Calculated properties

At the HSEsol level, GeSi11 (P-4m2) shows a calculated smallest valence-to-conduction band gap at the same k-point of 1.156 eV.
According to PET-OMAD-S+D3(BJ) (machine-learned potential), orthorhombic cesium lead tribromide (-1.2% uniaxial strain along [100]) has a volume of 34.1 A^3/atom. Experiment gives unstrained CsPbBr3 (Pnma) a volume of 39.83 Å³/atom (diffraction).
According to CHGNet 0.3.0 (machine-learned potential), TaSi2 (Cmcm) has a volume of 15.0 A^3/atom. In experiments on TaSi2 (P6422), the volume is 14.47 Å³/atom (diffraction).
According to WC, AuSn (I4/mmm, tetragonal) has a volume of 22.6 A^3/atom. When AuSn (P63/mmc) is measured, the volume is 22.35 Å³/atom (diffraction).
According to r2SCAN+rVV10, TaNi2Al (Fm-3m) (-0.5% biaxial strain in the (001) plane) has a DOS near E<sub>F</sub> (about ±0.2 eV) of 0.540 states/eV per atom, an average v<sub>F</sub> of 3.853 10⁵ m/s, an elastic strain energy of 0.287 meV per atom and a mean in-plane normal stress in the tension-positive convention of -0.781 GPa.
According to HSE, Ca<sub>2</sub>AgZn<sub>3</sub> (R-3m, rhombohedral) has a volume of 21.2 A^3/atom.
According to LDA, Bi<sub>3</sub>Sb<sub>2</sub>Se (P-3m1, trigonal) has a volume of 29.6 A^3/atom.
At the GGA-PBEsol level, Ir2NiAgAl4 (Cmmm) shows a formation energy from the elements of -0.62 eV per atom.
According to LDA, CaF2-type nickel disilicide (+6.75% shear strain between [110] and [001]) (remark: without LO-TO splitting) has a highest phonon wavenumber at q = 0 (without LO–TO splitting) of 358 cm⁻¹.
According to r²SCAN, NaAgN<sub>2</sub>O<sub>6</sub> (R-3, rhombohedral) (remark: doubtful) has a harmonic average of the effective mass of holes over crystal directions of 5.222 m_0.
At the HSE level, AlB<sub>4</sub>N<sub>5</sub> (R3m, rhombohedral) (-1% biaxial strain in the (0001) plane) shows a calculated smallest valence-to-conduction band gap at the same k-point of 5.375 eV.
At the RS-DDH+SOC level, TeSe3O12 (P2) (+3% shear strain between [001] and [010]) shows a calculated smallest valence-to-conduction band gap at the same k-point of 3.367 eV.
At the MN15 level, Cu<sub>4</sub>Zr<sub>2</sub>Se<sub>3</sub>S<sub>3</sub> (Cm, monoclinic) (-4.5% biaxial strain in the (001) plane, other dimensions held) shows a calculated smallest valence-to-conduction band gap at the same k-point of 2.689 eV.
At the LDA level, ZrBiSe (Immm, orthorhombic) shows a volume of 23.6 A^3/atom.
According to r²SCAN, Cd3HgZn3S7 (R3m) has a harmonic average of the effective mass of holes over crystal directions of 0.453 m_0.
According to rVV10, yttrium sesquisulfide (P-3m1, trigonal) has a volume of 25.5 A^3/atom. Experimentally, Y2S3 (P21/m) has a volume of 23.57 Å³/atom (293 K, diffraction).
According to GGA-PBEsol, MgY<sub>2</sub>GeO<sub>6</sub> (R-3, rhombohedral) has a volume of 10.9 A^3/atom.
According to DD-RSH-CAM, Y<sub>2</sub>ScInN<sub>4</sub> (Cmmm, orthorhombic) (at 7.5 GPa) has a calculated band gap E<sub>g</sub> of 1.89 eV.
At the HSE level, SrCaBi2F10 (C2) shows a calculated band gap E<sub>g</sub> of 6.05 eV.
At the HSE level, BAl<sub>5</sub>N<sub>4</sub>P<sub>2</sub> (P3m1, trigonal) (remark: doubtful: it includes the strain energy of another functional's geometry) shows a formation energy from the elements of -0.99 eV per atom.
According to r2SCAN+SOC, Mg2HfZr3In6 (I4mm) (at 4.5 GPa) has a calculated band gap E<sub>g</sub> of 0.00 eV.
According to r2SCAN+D3(BJ)-ATM, ScCu<sub>2</sub>GaO<sub>4</sub> (P-3m1, trigonal) has a lowest q = 0 optical phonon frequency ν<sub>opt</sub> (minus sign if imaginary) of 51.48 cm⁻¹, an orientationally averaged electronic relative permittivity ε<sub>r</sub>,∞ of 5.540 and an orientationally averaged refractive index in the long-wavelength limit of 2.354.
At the SevenNet-0 (machine-learned potential) level, WTaAl2 (Cmmm) (remark: doubtful: it relaxed to a cell whose proportions differ from the given one's by over 8%) shows an isotropic shear modulus μ (Hill approximation) of 34.78 GPa, an E<sub>VRH</sub> of 98.44 GPa, a polycrystalline Poisson's ratio ν (Hill average) of 0.415, an aggregate compressional wave velocity V<sub>P</sub> of 4.721 km s⁻¹, a shear sound speed (polycrystalline) of 1.797 km s⁻¹ and a Debye temperature from elastic constants of 240.1 K.
According to PET-OMat-S (machine-learned potential), Ta<sub>4</sub>CN (C2/m, monoclinic) has a volume of 13.7 A^3/atom.
At the r²SCAN level, Sc<sub>2</sub>Te (I4/mmm, tetragonal) (-3% biaxial strain in the (001) plane) shows a calculated band gap E<sub>g</sub> of 0.00 eV.
According to optPBE-vdW, MgScNi (I4mm, tetragonal) has a bulk modulus K of 63 GPa.
At the r2SCAN+D3(BJ) level, Ca2Pt3Sb (R-3m) shows a DOS near E<sub>F</sub> (about ±0.2 eV) of 0.403 states/eV per atom.
At the PET-OMat-S (machine-learned potential) level, Sn<sub>9</sub>Si (R3m, rhombohedral) shows a lowest q = 0 optical phonon frequency ν<sub>opt</sub> (minus sign if imaginary) of 24.01 cm⁻¹.
According to GGA-PBEsol, Y<sub>2</sub>ZnC (P6<sub>3</sub>/mmc, hexagonal) has a formation energy from the elements of -0.23 eV per atom.
According to mBJ, In<sub>2</sub>SnTe<sub>5</sub> (P1, triclinic) has a conduction-band effective mass of 0.56 m_0.
According to PET-OMat-S (machine-learned potential), LaPtGe<sub>3</sub> (I4mm, tetragonal) has a formation energy from the elements of -0.76 eV per atom.
At the r²SCAN level, disodium oxide (Pnma, orthorhombic) shows a calculated smallest valence-to-conduction band gap at the same k-point of 2.680 eV.